Computed values

Crystal & Symmetry & System & Functional & Remark & Volume [Å³/atom] & measured \\
\hline
Tl2CdPbS4 & P4/nbm & - & DFT (r2SCAN) & - & 26.5 & - \\
Na$_2$InGaTe$_4$ & #42 & - & SevenNet-l3i5 (machine-learned potential) & - & 37.9 & - \\
Ti$_3$RuCoCu & #139 & +0.75% equibiaxial strain in (001) & DFT (PBEsol) & - & 13.7 & - \\
CoCu$_6$ & #148 & - & HISS & - & 12.1 & - \\
NaSmSe$_2$ & #166 & - & DFT (PBEsol) & - & 26.1 & - \\
Fe$_3$SnGe & #166 & parallel spin alignment & DFT (r2SCAN) & doubtful & 15.3 & - \\
Bi$_2$TeO$_6$ & #41 & +0.75% equibiaxial strain in (001) & DFT (r2SCAN) & - & 13.6 & - \\
S & #92 & at 4 gigapascals & optB88-vdW & - & 20.1 & S (Fddd) at ambient pressure: volume = 25.76 Å³/atom (298 K, diffraction) \\
AgAu$_5$Sn$_4$Sb$_4$ & #2 & at 4 gigapascals & DFT (PBEsol) & - & 22.7 & - \\
Ba2HfBiO6 & P-1, #2 & -1.6% biaxial strain in the (010) plane & DFT (r2SCAN) & - & 15.3 & - \\
HfVO$_4$ & #113 & - & mBEEF & - & 11.1 & - \\
PtHg$_7$ & #225 & - & DFT (r2SCAN) & - & 22.1 & - \\